DFT results

According to PBEsol, CaTlScN2 [#160] has a V/N of 15.5 Å³/atom. According to LDA, a sheet of MoSSe [Cm] (2 layers) (remark: doubtful) has a CBM depth below vacuum of 4.14 eV. According to r²SCAN+rVV10, the (110) facet of Ir (iridium) (16.3 Å thick) (remark: doubtful: it includes the strain energy of another functional's geometry) has a surface energy γ of 3.48 J/m^2. According to HSE06@PBE, Na3LiS4 [#187] has a computed E_gap of 2.20 eV. According to r²SCAN, In substituting for Cd in Li2CdPd [Fm-3m] (25% In) has an a of 6.203 Å, an average bond length at the dopant site (8 nearest neighbors) of 2.719 Å and a volumetric strain based on volume per atom of 0.011 %. At the PBEsol level, β-germanium nitride(0001) surface (7.7 Å thick) shows an ionization potential of 6.00 eV. In the lab, bulk InGaS3 (P61) shows a band gap of 2.73 eV (imaging spectroscopic ellipsometry). According to PBEsol, InGaS3(11-20) surface [#161] (9.5 Å thick) has a computed E_gap of 1.03 eV. At the PBE+D3(BJ) level, WTaS3Se [P3m1] shows an a of 3.261 Å and a unit-cell parameter c of 12.18 Å. At the vdW-DF-cx level, a Nb_W center (site 2 of 2) in TaW3Si8 [#123] (substitution level 1/6) shows a near-Fermi-level density of states (DOS, window half-width ≈ 0.4 eV) of 0.229 states/eV per atom. At the PBEsol level, a sheet of Sn3ZnO4 (remark: doubtful) shows an ionization potential of 4.96 eV. According to PBE, the (001) surface of monoclinic CuF2 [P21/c] (7.0 Å film) has an average distance from each atom to its closest neighbor of 1.881 Å, a height difference between the highest and lowest nuclei in the film of 6.715 Å and a minimum nearest-neighbour distance of 1.867 Å. At the PBEsol level, ZrTiSi4(010) surface [#38] (5.4 Å thick) shows a near-Fermi-level density of states (DOS, window half-width ≈ 0.2 eV) of 0.802 states/eV per atom. At the PBEsol level, a P_S center in Tl3SbS3 [#160] (substitution level 1/12) shows an energy of substitution of 1.92 eV. At the LAK level, a V_Si (q = 0) center (site 3 of 4) in Si4Ge3Sn [#25] (32-atom cell, μi = μi(pure element)) (remark: doubtful: it includes the strain energy of another functional's geometry) shows a defect formation enthalpy ΔHf of 3.07 eV. According to PBE+D3(BJ), Zr2TiS3Se3 [#156] has an a of 3.621 Å and a unit-cell parameter c of 17.39 Å. According to PBE, InGaAlP3 [Cm] has an a of 13.25 Å, a cell length b of 3.991 Å, a unit-cell parameter c of 5.658 Å, a mass density of 3.737 g cm⁻³, an average distance from each atom to its closest neighbor of 2.409 Å and an interaxial angle β in the conventional cell of 115.3 degrees.